formula & space group & system & experiment & method & result \\
\hline
cubic Al3InSb4 & No. 215 & - & - & DFT-PBE & wavenumber of the lowest-lying optical phonon at the Brillouin zone centre (negative if imaginary) 51.82 cm⁻¹; double refraction (ne − no) 0.000 \\
TiTa2Al9 & Fmmm & +1% biaxial strain in the (001) plane & - & EAM (force field) & wavenumber of the lowest-lying optical phonon at the Brillouin zone centre (negative if imaginary) -37.20 cm⁻¹ \\
Mg2SSe & P-4m2 & +0.5% uniaxial strain along [110] & - & DFT-PBEsol & wavenumber of the lowest-lying optical phonon at the Brillouin zone centre (negative if imaginary) 96.70 cm⁻¹; relative permittivity εr (electronic contribution, averaged over directions) 4.436; n_avg (long-wavelength limit, mean over directions) 2.106 \\
trigonal Al5InP6 & No. 157 & - & - & DFT-r2SCAN & wavenumber of the lowest-lying optical phonon at the Brillouin zone centre (negative if imaginary) 91.14 cm⁻¹ \\
orthorhombic LuVGe4 & No. 22 & - & - & SevenNet-0 (machine-learned potential) & wavenumber of the lowest-lying optical phonon at the Brillouin zone centre (negative if imaginary) 53.50 cm⁻¹ \\
rhombohedral AgCoO2 & No. 166 & - & - & PBE+U & wavenumber of the lowest-lying optical phonon at the Brillouin zone centre (negative if imaginary) 91.19 cm⁻¹ \\
hexagonal GeO2 & No. 180 & keeping the TiO2 lattice & unstrained GeO2 (P42/mnm): electronic permittivity 4.4 (along c); unstrained GeO2 (hexagonal, P3121): size of the birefringence 0.04; unstrained GeO2 (quartz, P3121): refractive index 1.735 & DFT-r2SCAN & wavenumber of the lowest-lying optical phonon at the Brillouin zone centre (negative if imaginary) 103.2 cm⁻¹; relative permittivity εr (electronic contribution, averaged over directions) 2.826; n_avg (long-wavelength limit, mean over directions) 1.681; double refraction (ne − no) 0.018 \\
monoclinic W3TaGeSi7 & No. 8 & - & - & PET-OMat-S (machine-learned potential) & wavenumber of the lowest-lying optical phonon at the Brillouin zone centre (negative if imaginary) 97.67 cm⁻¹ \\
hexagonal Zr4AlN3 & No. 194 & keeping the Ti4AlN3 lattice & - & PET-MAD-S 1.6 (machine-learned potential) & wavenumber of the lowest-lying optical phonon at the Brillouin zone centre (negative if imaginary) 68.14 cm⁻¹ \\
xenotime YPO4 & I41/amd & +2.25% shear strain between [100] and [001] & - & PET-MAD-S 1.6 (machine-learned potential) & wavenumber of the lowest-lying optical phonon at the Brillouin zone centre (negative if imaginary) 107.9 cm⁻¹ \\
orthorhombic Sc3In2N5 & No. 71 & - & - & DFT-PBEsol & wavenumber of the lowest-lying optical phonon at the Brillouin zone centre (negative if imaginary) 111.8 cm⁻¹ \\
Ti4VCN4 & R3m & - & - & SevenNet-l3i5 (machine-learned potential) & wavenumber of the lowest-lying optical phonon at the Brillouin zone centre (negative if imaginary) 110.8 cm⁻¹ \\
tetragonal PbTi2NbO6 & No. 123 & - & - & MACE-MPA-0 (machine-learned potential) & wavenumber of the lowest-lying optical phonon at the Brillouin zone centre (negative if imaginary) -256.9 cm⁻¹ \\
AuZn3 & Pm-3m & - & - & DFT-r2SCAN & wavenumber of the lowest-lying optical phonon at the Brillouin zone centre (negative if imaginary) 79.36 cm⁻¹ \\
orthorhombic ZrTi3O8 & No. 65 & +4.5% [100]/[010] shear strain & - & rigid-ion Morse (force field) & wavenumber of the lowest-lying optical phonon at the Brillouin zone centre (negative if imaginary) 203.0 cm⁻¹ \\
cubic LaGe3 & No. 221 & - & - & DFT-PBEsol & wavenumber of the lowest-lying optical phonon at the Brillouin zone centre (negative if imaginary) -52.91 cm⁻¹ \\
hexagonal LiLa2ZnTl2 & No. 187 & - & - & MACE-MPA-0 (machine-learned potential) & wavenumber of the lowest-lying optical phonon at the Brillouin zone centre (negative if imaginary) -48.33 cm⁻¹ \\
monoclinic RuPtNi6Si8 & No. 6 & - & - & MACE-MPA-0 (machine-learned potential) & wavenumber of the lowest-lying optical phonon at the Brillouin zone centre (negative if imaginary) 76.36 cm⁻¹ \\
rhombohedral Cd2AsBr & No. 166 & - & - & DFT (LDA) & wavenumber of the lowest-lying optical phonon at the Brillouin zone centre (negative if imaginary) 38.89 cm⁻¹ \\
rutile RuO2 & - & at p = 3 GPa & - & DFT-PBEsol & wavenumber of the lowest-lying optical phonon at the Brillouin zone centre (negative if imaginary) 173.3 cm⁻¹ \\
CsCl-type ScAl & - & (111)-plane biaxial strain: +4.5% & - & DFT-PBE & wavenumber of the lowest-lying optical phonon at the Brillouin zone centre (negative if imaginary) 224.7 cm⁻¹ \\
NiAs-type TiSe & - & - & - & PET-OMat-S (machine-learned potential) & wavenumber of the lowest-lying optical phonon at the Brillouin zone centre (negative if imaginary) 165.4 cm⁻¹ \\
trigonal Mo4SSe4Te3 & No. 156 & (0001) plane strained biaxially by +3%, remaining dimensions unchanged & - & PET-OMat-S+D3(BJ) (machine-learned potential) & wavenumber of the lowest-lying optical phonon at the Brillouin zone centre (negative if imaginary) 14.69 cm⁻¹ \\
GeSe2 & - & atomically thin sheet & - & DFT-r2SCAN & wavenumber of the lowest-lying optical phonon at the Brillouin zone centre (negative if imaginary) 103.8 cm⁻¹ \\